formula, symmetry, case, expt., functional, volume per atom [A^3/atom]
monoclinic Ag10 Au1 Pt1, "Cm, no. 8", -, -, EAM (force field), 16.8
rhombohedral Ge7 S2 Se1 Te4, "R3m, no. 160", +1.6% biaxial strain in the (0001) plane, -, PBEsol, 23.9
tetragonal O2 W1, "I41/amd, no. 141", -, O2 W1 (P21/c): volume = 11.09 Å³/atom (diffraction), LDA, 10.4
orthorhombic Al3 Nb1 Ru3 Ti1, "Pmm2, no. 25", -, -, vdW-DF3-opt2, 14.8
Pd6AgAl2, Fmmm, -, -, PET-OMat-S (machine-learned potential), 15.2
tetragonal Co2 Cu2 Mo1 Ti3, "P4mm, no. 99", -, -, EAM (force field), 14.4
trigonal Mg5 Se4 Sn1 Te2, "P3m1, no. 156", -, -, HSE06, 30.4
tetragonal B2 S4 Sr1, "I4/m, no. 87", -, B2 S4 Sr1 (R-3): volume = 21.93 Å³/atom (diffraction), HSE06, 19.8
cubic Al1 Ir2 Sc1, "Fm-3m, no. 225", -, -, PBEsol, 14.7
rhombohedral Sc6 Sn1 Te10, "R-3m, no. 166", -, -, r2SCAN+D3(BJ), 30.2
HfTiSe3Te, Cm, -, -, r2SCAN+rVV10, 25.2
ε-FeSi, -, +3% uniaxial strain along [110], -, PET-MAD-S 1.6+D3(BJ) (machine-learned potential), 10.7
tetragonal Mn1 Si2 V5, "P-4m2, no. 115", -, -, PBEsol, 12.1
hexagonal delafossite ScCuO2, -, -, "volume = 12.79 Å³/atom (250 K, diffraction)", MACE-MPA-0 (machine-learned potential), 13.1
δ-VN, -, -, volume = 8.79 Å³/atom (diffraction), LDA, 8.3
β-KrF2, -, -, -, rVV10, 19.7
trigonal Mg2 Sn1 Y3, "P-3m1, no. 164", -, -, PBEsol, 25.8
tetragonal Ru8 Si1, "I4/mmm, no. 139", +2.4% uniaxial strain along [110], -, r2SCAN, 13.6
hexagonal Ga2 Pt4 Sc1 Ta1, "P-6m2, no. 187", at 9 GPa, -, PET-OMat-S (machine-learned potential), 16.3
rhombohedral Ir1 Mg3 O6, "R-3, no. 148", +2% biaxial strain in the (0001) plane, -, MACE-MPA-0 (machine-learned potential), 11.5
trigonal ordered Zn0.375Hg0.625Se0.5Te0.5, "P3m1, no. 156", Cm order with 50% unlike pairs, -, r2SCAN, 29.9
tetragonal As1 Cu1 Sr1, "I41md, no. 109", -, -, PET-OMat-S (machine-learned potential), 22.8
tetragonal Cl2 F1 Pb1, "I4/mmm, no. 139", -, -, HSE06, 32.6
monoclinic Rh7 Sn3, "C2/m, no. 12", at 3 GPa, -, r2SCAN, 15.3
CBrN, P4/nmm, -, -, PET-OMAD-S+D3(BJ) (machine-learned potential), 21.3
triclinic C4H6N4O3S2, "P-1, no. 2", at 6 GPa, "C4H6N4O3S2 (P-1) at ambient pressure: volume = 10.81 Å³/atom (100 K, diffraction)", PET-MAD-S 1.6+D3(BJ) (machine-learned potential), 8.6
rhombohedral Ba1 Ca1 Nb1 O6 Sc1, "R3, no. 146", -, -, HSE06, 13.2
rhombohedral Ag1 In1 Se1 Te1, "R3m, no. 160", -2.4% biaxial strain in the (0001) plane, -, r2SCAN, 30.6
MgMnRu4Ga2, P4/mmm, P4/mmm order with 100% unlike pairs, -, PBEsol, 13.4
orthorhombic ordered Rb0.5Na0.5BiTi2O6, "Amm2, no. 38", -, -, r2SCAN, 13.2
monoclinic C4H9N5, "C2/c, no. 15", -0.5% biaxial strain in the (001) plane, "unstrained C4H9N5 (C2/c): volume = 8.69 Å³/atom (150 K, diffraction)", PET-MAD-S 1.6+D3(BJ) (machine-learned potential), 8.5
orthorhombic Fe5 Ir1, "Cmmm, no. 65", at 2.5 GPa, -, r2SCAN, 12.2